First-principles data

Q: What does HSE06 hybrid DFT give for FeCo4Ni (P3m1)?
A: The volume is 11.5 Å³/atom.

Task: estimate the HSE06+D3 result for Cu2TeI6 (R-3).
Answer: volume 36.8 Å³/atom

Q: What does TM give for Rb3ClBr2 (P-3m1)?
A: The volume is 38.4 Å³/atom.

Q: What does B1WC give for ordered CuTlSe1.5S0.5 (C2) (at 4 GPa)?
A: The volume is 22.6 Å³/atom.

Q: What does DFT (PBEsol) give for Nb4Rh4Sn3Sb (P-43m) (-0.5% biaxial strain in the (111) plane)?
A: The volume is 19.1 Å³/atom.

Task: estimate the r2SCAN meta-GGA result for Be4SeS3 (Amm2).
Answer: volume 15.8 Å³/atom

Task: estimate the MACE-MPA-0+D3(BJ) (machine-learned potential) result for HfSnS4 (P3m1) (+1.5% biaxial strain in the (0001) plane).
Answer: volume 22.3 Å³/atom

Task: estimate the PET-OMat-S (machine-learned potential) result for ordered Mg0.5Zn0.5S0.75Se0.25 (P3m1).
Answer: volume 22.5 Å³/atom

Task: estimate the r2SCAN meta-GGA result for CaLa2Ga3 (P4/mmm).
Answer: volume 26.0 Å³/atom

Experiment gives BiSCl (Pnma) a volume of 25.33 Å³/atom (diffraction).
Q: What does rVV10 give for BiSCl (P3m1)?
A: The volume is 28.4 Å³/atom.

Task: estimate the r2SCAN meta-GGA result for KSrBi (F-43m).
Answer: volume 44.8 Å³/atom

Task: estimate the r2SCAN meta-GGA result for NbCr7 (I4/mmm).
Answer: volume 12.2 Å³/atom

Q: What does N12 give for SrCuZn2Sn (Imm2)?
A: The volume is 20.6 Å³/atom.

Task: estimate the DFT (PBEsol) result for Ag2Ga2S3Se (C2).
Answer: volume 21.7 Å³/atom

Task: estimate the r2SCAN meta-GGA result for Ti3SbGa2N2 (P3m1).
Answer: volume 15.6 Å³/atom

Q: What does r2SCAN meta-GGA give for GeSi6C (R3m) (+2.4% uniaxial strain along [1-100])?
A: The volume is 18.4 Å³/atom.

Q: What does SevenNet-0 (machine-learned potential) give for TiNbO4 (I-4m2) (+2% uniaxial strain along [001])?
A: The volume is 12.8 Å³/atom.

Q: What does BLYP give for TiRhCu (C2/c) (+3% biaxial strain in the (010) plane)?
A: The volume is 15.3 Å³/atom.

Q: What does MS-B86bl give for HfV3P2 (I4mm) (+1.5% biaxial strain in the (110) plane)?
A: The volume is 14.3 Å³/atom.

Task: estimate the MACE-MPA-0 (machine-learned potential) result for NiCr2SnO6 (R3).
Answer: volume 10.9 Å³/atom

Q: What does PET-OMAD-S (machine-learned potential) give for Au2In2Sb (P-3m1) (-3% uniaxial strain along [11-20])?
A: The volume is 23.3 Å³/atom.

Task: estimate the r2SCAN meta-GGA result for CaMgFe4O6 (C2/m).
Answer: volume 10.4 Å³/atom

Q: What does DFT (PBEsol) give for Nb4Pt (Fmmm)?
A: The volume is 17.0 Å³/atom.

Q: What does DFT-LDA give for In2Ga2NP2As (Pmm2)?
A: The volume is 20.2 Å³/atom.